We ran PBEsol on spinel CoRh₂O₄ ((001)-plane biaxial strain: -2%) and found that its largest single-site spin moment (m_max) is 2.267 μ_B, its strain energy is 7.514 meV/atom and its direction-averaged in-plane stress σip (positive for tension) is -5.433 GPa. In the lab, unstrained CoRh2O4 (cubic spinel, Fd-3m) shows an ordered moment of 3.11 μB (for Co, 4 K, neutron powder diffraction). When LaIrSi₃ in #107 ((001)-plane biaxial strain: -3%, cell clamped out of plane) is calculated with PBEsol (remark: without LO-TO splitting), the highest-frequency Γ mode without LO–TO splitting is 419 1/cm. We ran PET-OMat-S (machine-learned potential) on ordered Zn₀.₇₅Hg₀.₂₅S₀.₅Se₀.₅ in #25 and found that its enthalpy of formation is -0.59 eV atom⁻¹. We ran PBEsol on Ti₄PdPt₃Sn₄ in #215 (in the Ti₄PdPt₃Ge₄ lattice) and found that its reciprocal of the direction-averaged inverse hole effective mass is 0.756 mₑ.